Computed values

Formula  Symmetry  Case  Method  Remark  Result  experiment
indium(III) phosphide  -  thin (110)-oriented layer, thickness of about 8 Å, with substitution of the outermost In by Y  PBEsol  -  theoretical minimum direct band gap 0.692 eV  -
barium zinc oxysulfide  No. 63  (100) face, d_slab = 7.8 Å  optB88-vdW  -  electron affinity 2.02 eV  -
Cu3Ti-type SnCu3  -  -  WC  -  ΔE_f 0.01 eV per atom  formation enthalpy = -32.8 kJ/mol (orthorhombic Cu3Ti type)
GaInPSb  No. 160  -  PBE  -  near-Fermi-level density of states (DOS, window half-width ≈ 0.2 eV) 0.153 states/eV per atom; average Fermi velocity 3.621 10⁵ m/s  -
GeSi2N4  No. 6  -  PBEsol  -  mean interatomic distance between silicon and its 4 nearest neighbouring atoms 1.759 Å  -
Ag2AlInCl8  P-1  -  PBE+D3(BJ)  -  mean interatomic distance between indium and its 6 nearest neighbouring atoms 2.559 Å  -
Hf3S5Se  -  nanosheet  PBEsol  -  ionization potential (IP) 6.12 eV  -
Pb2SeS  P4/mmm  -  SCAN  -  theoretical bandgap 0.47 eV  PbS0.5Se0.5 (alloy, Fm-3m): band gap = 0.33 eV (300 K)
AlScY2N4  No. 166  (11-20) face, d_slab = 8.2 Å  PBE  -  ionization potential (IP) 3.01 eV  -
InGaS2  P3m1  -  LDA  -  electron effective mass 0.14 mₑ  -
Cr2Nb2CN  No. 99  (110) face, d_slab = 6.4 Å  PET-OMat-S (machine-learned potential)  -  surface energy per unit area 1.62 J/m²  -
ZnAg3  No. 221  (111) face, d_slab = 6.9 Å  PBE  -  surface energy per unit area 0.95 J/m²  -
rock salt lead(II) telluride  -  -  r2SCAN  -  V/N 34.9 Å³/atom  volume = 33.60 Å³/atom (diffraction)
TiZrSrBaO6  No. 82  Y dopant on a Zr site (Y_Zr), substituted fraction x = 1/4  PBEsol  doubtful: the run may have ended in a false, metastable or unconverged electronic or spin state  net spin magnetisation per cell 0.003 Bohr magnetons; maximum local spin moment 0.000 Bohr magnetons  -
GaIn3Se3S  -  Pb dopant on an In site (Pb_In) (next to 1 In, 1 S and 2 Se) in a sheet, 8.33% Pb substitution  rev-vdW-DF2  -  theoretical widest gap in the density of states around E_F 0.944 eV; theoretical HOMO-LUMO gap 0.000 eV  -
zinc tin trioxide  No. 155  neutral Sn-on-Zn antisite defect (Sn_Zn), 40-atom host supercell  PBE  -  mean outward relaxation of the nearest neighbours around the defect -0.004 Å; max. displacement of host atoms 0.259 Å  -